Calculated properties

formula	symmetry	system	observed	theory	remark	result
Sn₄Ir₃CoMg₄	I4̄2m	-	-	DFT-PBEsol	-	volume 19 Å^3/atom
Pd₃Fe	I4/mmm	(1 0 0) surface, film 7.7 angstroms in thickness	-	WC	-	DOS within ~0.2 eV of E_F 0.848 states/eV per atom; spin polarization near the Fermi level -51.05 %; maximum spin magnetic moment on a single atom 3.329 Bohr magnetons
Au₄VHf	P4/mmm	-	-	DFT-r2SCAN	-	single-crystal elastic constant C13 112.7 GPa; single-crystal elastic constant C33 266.2 GPa; single-crystal elastic constant C44 72.71 GPa; maximum spin magnetic moment on a single atom 2.283 Bohr magnetons; Poisson's ratio ν_H in the Hill approximation 0.347
ZnCu₂Au	I4/mmm	(1 0 0) surface, film 3.8 angstroms in thickness	-	DFT (LDA)	doubtful: it includes the strain energy of another functional's geometry	surface energy per unit area 1.8 J/m^2
Sn₃ZrSSe₇	P1	neutral Se-on-Sn antisite (SeSn) (site 1 of 3), 24 atoms/cell	-	N12	-	theoretical E_LUMO − E_HOMO 0.000 eV
SrSbO₂Cl	Cmcm	(1 0 0) surface, film 5.6 angstroms in thickness	-	DFT-r2SCAN	-	surface energy per unit area 0.8 J/m^2
BaZn2AlSn	I4mm	(100) surface, 11.5 Å film	-	rev-vdW-DF2	doubtful: it includes the strain energy of another functional's geometry	surface energy per unit area 0.8 J/m^2
Bi2Sb4S3Te6	Cm	-	-	HISS	-	theoretical direct band gap 0.798 eV; directional harmonic mean hole mass ⟨1/m_h*⟩⁻¹ 0.357 m_e
Ag₂ThRb₂Se₄	C2/m	Sb substitutional on Se (SbSe) (4-fold site), Sb doping level: 12.5%	-	DFT-PBEsol	doubtful	total spin moment per cell 0.255 Bohr magnetons; maximum spin magnetic moment on a single atom 0.067 Bohr magnetons
FeBaTeO₆	P312	(112̄0) surface, film 10.2 angstroms in thickness	-	DFT-PBEsol	-	net magnetic moment μ 0.4 μB/atom
Zn₃Cd₃STe₅	P1	neutral Te vacancy (VTe) (site 5 of 5), 24 atoms/cell	-	rev-vdW-DF2	-	theoretical maximum gap around the Fermi energy 0.636 eV; theoretical E_LUMO − E_HOMO 0.636 eV
Bi₃Nb₄Zr₄Sb	Amm2	-	-	DFT-r2SCAN	-	DOS within ~0.4 eV of E_F 0.523 states/eV per atom
ZnCd₂Te₃	C2	-	-	DFT-PBEsol	without LO-TO splitting	highest Γ-point phonon frequency 174 1/cm
MoSSe	R3m	isolated sheet, 4-layer	-	r2SCAN+D3(BJ)+SOC	-	energy of cleavage 0.5 J/m^2
Ni6Ga8Al	R-3	Zn substituting for Ga (6-fold site), 1 in 16	-	HISS	-	DOS within ~0.4 eV of E_F 0.203 states/eV per atom
BaRhBiO6	P312	-	-	vdW-DF2	-	maximum spin magnetic moment on a single atom 0.938 Bohr magnetons
Cu₂NiSi	I4̄m2	neutral Cu vacancy (VCu) (site 2 of 2), pure-element reservoirs, 32-atom supercell	-	DFT (LDA)	doubtful: it includes the strain energy of another functional's geometry	defect formation enthalpy ΔH_f 0.8 eV
La2Sb	P4/nmm	(100) surface, 9.2 Å film	bulk La2Sb (I4/mmm): band gap 0 eV (a metal, no gap)	DFT-HSE06	-	theoretical energy band gap 0.0 eV
TaWVC₃	P3m1	-	-	PET-OMAD-S (machine-learned potential)	-	ΔH_f -0.3 eV atom⁻¹
AgRaSF	P4/nmm	(1 0 0) surface, film 4.3 angstroms in thickness	-	DFT-PBEsol	-	EA 2.8 eV
ScMo2Al3In	Fmm2	-	-	DFT-r2SCAN	-	D_calc 5.920 g/cm^3; avg. NN distance r_NN 2.687 Å; cell length a 5.364 Å; lattice constant b 9.659 Å; c-axis lattice parameter 9.369 Å; mean separation ⟨d⟩ between aluminum and its 9 closest neighbors 2.768 Å
In₈ZnAg₃	Pm3̄m	-	-	PET-OMat-S (machine-learned potential)	without LO-TO splitting	highest Γ-point phonon frequency 142 1/cm
ZnIr₄Ca₂Ge₃	P4̄m2	neutral Ir vacancy (VIr) (site 3 of 3), 30 atoms/cell	-	r2SCAN+SOC	-	DOS within ~0.4 eV of E_F 0.380 states/eV per atom
GaRhMg₂	P6₃/mmc	Al substitutional on Ga (AlGa), 1 of 8 replaced	-	DFT (LDA)	-	DOS within ~0.4 eV of E_F 0.517 states/eV per atom